Computed values

[DFT (LDA)] cubic perovskite KO3Pa, compare: elements: LDA equilibrium volume = 15.96 Å^3/atom, LDA-calculated formation enthalpy ΔHf at 0 K = -3.395 eV atom⁻¹
[DFT (LDA)] Ag6ZnAl [P-6m2], compare: mixture: LDA equilibrium volume = 15.49 Å^3/atom, LDA-calculated formation enthalpy ΔHf at 0 K = -0.078 eV atom⁻¹
[DFT (LDA)] CaAg [Cmcm], compare: elements: LDA equilibrium volume = 24.46 Å^3/atom, LDA-calculated formation enthalpy ΔHf at 0 K = -0.340 eV atom⁻¹; vs experimental value: volume = 27.05 Å³/atom (diffraction), formation enthalpy = -56 kJ/mol (by solution calorimetry)
[DFT (LDA)] Fe6Ga6Nd [Immm], compare: mixture (remark: 4f levels left out): LDA equilibrium volume = 13.32 Å^3/atom, LDA-calculated formation enthalpy ΔHf at 0 K = -0.256 eV atom⁻¹
[DFT (LDA)] Ag2Mg3Pt [P-3m1], compare: mixture: LDA equilibrium volume = 16.16 Å^3/atom, LDA-calculated formation enthalpy ΔHf at 0 K = -0.477 eV atom⁻¹
[DFT (LDA)] AlNi6Sn [P4/mmm], compare: elements: LDA equilibrium volume = 11.29 Å^3/atom, LDA-calculated formation enthalpy ΔHf at 0 K = -0.338 eV atom⁻¹, maximum atomic moment m_max within the LDA = 0.00 μ_B
[DFT (LDA)] IrSb [P63/mmc], compare: mixture: LDA equilibrium volume = 18.96 Å^3/atom, LDA-calculated formation enthalpy ΔHf at 0 K = -0.174 eV atom⁻¹
[DFT (LDA)] La3Ge2Si2 [C2/m], compare: mixture: LDA equilibrium volume = 23.45 Å^3/atom, LDA-calculated formation enthalpy ΔHf at 0 K = -0.811 eV atom⁻¹